Computed values

Task: estimate the rSCAN result for the neutral Pt vacancy (next to 4 Si, 3 Ti and 1 Zr) in ZrTiPt₂Si₂ [R3m] (periodic cell with 24 atoms).
Answer: computed widest gap near the Fermi level 0.766 eV and computed gap between filled and empty levels 0.766 eV

Task: estimate the revPBE0 result for substitutional Sn on the As site in tilasite (CaMgAsO₄F) (site fraction 1/4) (remark: doubtful).
Answer: computed widest gap near the Fermi level 3.334 eV

Task: estimate the mBEEF result for La substituting for Y in Ba2YB2O6Cl [P21/m] (1 in 4).
Answer: computed widest gap near the Fermi level 4.974 eV and computed gap between filled and empty levels 4.974 eV

Task: estimate the DFT-HSE06 result for AgAlO₂ [P6₃/mmc].
Answer: computed widest gap near the Fermi level 2.903 eV and computed gap between filled and empty levels 2.903 eV
As measured, AgAlO2 (Pna21) has a band gap of 2.83 eV.

Q: What does DFT-r2SCAN give for substitutional As on the Te site (next to 2 Ba and 2 La) in BaLa₂Te₄ [Cmcm] (site fraction 1/16)?
A: The computed widest gap near the Fermi level is 0.439 eV and the computed gap between filled and empty levels is 0.439 eV.

Q: What does r²SCAN+D3(BJ) give for substitutional N on the O site (4-fold site) in Ca₂PtO₄ [Cmmm] (site fraction 1/16)?
A: The computed widest gap near the Fermi level is 0.945 eV and the computed gap between filled and empty levels is 0.945 eV.

Task: estimate the DFT (LDA) result for Sn3GeO8 [Cm].
Answer: computed widest gap near the Fermi level 1.826 eV and computed gap between filled and empty levels 1.826 eV

Q: What does mTASK give for substitutional S on the Te site in CsNaHgTe₂ [C2/m] (site fraction 1/12)?
A: The computed widest gap near the Fermi level is 3.067 eV and the computed gap between filled and empty levels is 3.067 eV.

Q: What does HSE12 give for substitutional As on the Se site in MgAl₂Se₄ [P4̄2m] (site fraction 1/16)?
A: The computed widest gap near the Fermi level is 1.972 eV, the computed gap between filled and empty levels is 1.972 eV, the net spin moment of the cell is 1 μB and the largest spin moment on one atom is 0.430 μB.

Task: estimate the DFT-PBEsol result for eitelite Na₂MgC₂O₆.
Answer: computed widest gap near the Fermi level 4.462 eV and computed gap between filled and empty levels 4.462 eV

Q: What does DSH give for hexagonal GaTe [P6₃/mmc]?
A: The computed widest gap near the Fermi level is 1.172 eV and the computed gap between filled and empty levels is 1.172 eV.
Experiment gives GaTe (P63/mmc) a smallest direct gap of 1.45 eV (film, optical transmission).

Q: What does SCAN0 give for a neutral Se-on-Ag antisite in AgSeF₅ [Cc] (periodic cell with 28 atoms) (remark: doubtful)?
A: The computed widest gap near the Fermi level is 3.796 eV.

Q: What does DFT-HSE06 give for a neutral Tl-on-Pd antisite in Tl₂PdBr₄ [P4/mmm] (periodic cell with 28 atoms) (remark: doubtful)?
A: The computed widest gap near the Fermi level is 0.837 eV.

Task: estimate the GW (G0W0 from r²SCAN) result for Cs₂PtH₄ [P4₂/mnm].
Answer: computed widest gap near the Fermi level 5.111 eV and computed gap between filled and empty levels 5.111 eV

Q: What does HSEsol give for a neutral Sb-on-I antisite in KMnSbI₆ [P312] (periodic cell with 27 atoms) (remark: doubtful)?
A: The computed widest gap near the Fermi level is 1.296 eV, the computed gap between filled and empty levels is 1.296 eV, the net spin moment of the cell is 13 μB and the largest spin moment on one atom is 4.508 μB.

Q: What does DFT-HSE06 give for the neutral B vacancy (5-fold site) in CsB₃H₈ [Cmcm] (periodic cell with 72 atoms) (remark: doubtful)?
A: The computed widest gap near the Fermi level is 2.266 eV.